First-principles data

- Ti7Ge16WO48 (P1): HSE06 hybrid DFT computed band-gap energy 1.61 eV
- Hf5ZrC6 (C2/m): r2SCAN meta-GGA magnetization M 0.00 μB/atom
- scheelite-type CaZnF4, ion: Mn2+, site: Ca: r²SCAN+U, scaled to measurement Mn²⁺ emission energy (r2SCAN+U) 2.57 eV
- KNb12C8Se8 (P3m1): r2SCAN meta-GGA mean atomic volume 18.1 Å³/atom
- BaSrCa5Bi2SiO6 (Cm): r2SCAN meta-GGA compression modulus 53 GPa
- Pb4Rh6O19 (I23): r2SCAN meta-GGA ρ_calc 7.79 g cm⁻³, E_hull (compound itself excluded from the hull) 150 meV atom⁻¹, atomization energy per atom 4.27 eV atom⁻¹, DOS(EF) 0.41 per eV per atom
- La3RhC4(103) slab (Immm): r²SCAN+rVV10 surface energy per unit area 0.96 J/m^2
- SnGeSe2(001) slab (Pmc21): r²SCAN+rVV10 surface energy per unit area 0.29 J/m^2
- LiV2SbOF14 (Cc): r²SCAN+U+rVV10 shear modulus 15 GPa, elastic modulus (E) 35 GPa
- K2HfTe3(110) slab (C2/m): r²SCAN+rVV10 surface energy per unit area 0.38 J/m^2
- TlHf9TaO21 (P-1): r2SCAN meta-GGA Wulff-averaged surface energy 0.46 J/m^2, Wulff area ratio A_{hkl}/A_total for the dominant form 75 %, equilibrium crystal shape (ECS) flatness 6.03, crystal elongation from the Wulff construction 1.06, particle sphericity from the Wulff construction 0.54, formation energy at a particle size of 5 nm -3.481 eV atom⁻¹
- Hf4O7(CO3) (P-1): r2SCAN meta-GGA mean atomic volume 11.5 Å³/atom
- TlNdSe2 (R-3m): HSE06+D3 ΔEf -1.56 eV atom⁻¹
- Na3CuTa3NbO12 (R3): r2SCAN meta-GGA computed band-gap energy 1.08 eV
- KGaS2 (C2/c): HSE06 hybrid DFT ΔEf -1.18 eV atom⁻¹
- Rb8PtTe3 (Pm-3m): HSE06+D3 magnetization M 0.00 μB/atom
- Pt2TlSi(103) slab (Pmmn): DFT (PBEsol) surface energy per unit area 0.92 J/m^2
- La2Ir (Fm-3m): r2SCAN meta-GGA mean atomic volume 29.6 Å³/atom
- YNi3Zn9 (C2/m), (021) surface, no spin: r2SCAN meta-GGA surface energy per unit area 1.34 J/m^2
- cubic BaF2 (Fm-3m): r²SCAN+rVV10 compression modulus 64 GPa; vs measured: bulk modulus = 58.06 GPa (298 K, ultrasonic)
- Cs2NiAlMo4O16 (P-1): r²SCAN+U ρ_calc 3.92 g cm⁻³, E_hull (compound itself excluded from the hull) 33 meV atom⁻¹
- SrCaHf2O6 (P42/nmc): r2SCAN meta-GGA mean atomic volume 13.2 Å³/atom
- Sr5V3O12I (P63/m): r2SCAN meta-GGA compression modulus 54 GPa
- CdInAsTe (Pmc21): r²SCAN+rVV10 ρ_calc 5.73 g cm⁻³, E_hull (compound itself excluded from the hull) 34 meV atom⁻¹, atomization energy per atom 2.79 eV atom⁻¹
- Al4Ge3O12 (C2/m): r2SCAN meta-GGA ΔEf -2.59 eV atom⁻¹
- K2MgSnS4 (I-42m): HSE06 hybrid DFT computed band-gap energy 3.63 eV
- monoclinic LiVO3: DFT (PBEsol) mean atomic volume 11.6 Å³/atom
- Ba3Sc2W2O12 (Pn-3m): r2SCAN meta-GGA compression modulus 162 GPa
- LiCo2Al (I4/mmm): r2SCAN meta-GGA ΔEf -0.07 eV atom⁻¹
- Ba3C11O2 (C2/m): r2SCAN meta-GGA shear modulus 49 GPa, elastic modulus (E) 123 GPa
- LuBi3O6 (I-42m): r2SCAN meta-GGA ρ_calc 8.96 g cm⁻³, E_hull (compound itself excluded from the hull) 20 meV atom⁻¹, atomization energy per atom 4.73 eV atom⁻¹
- HfZr4N5 (I4/m): r2SCAN meta-GGA mean atomic volume 12.0 Å³/atom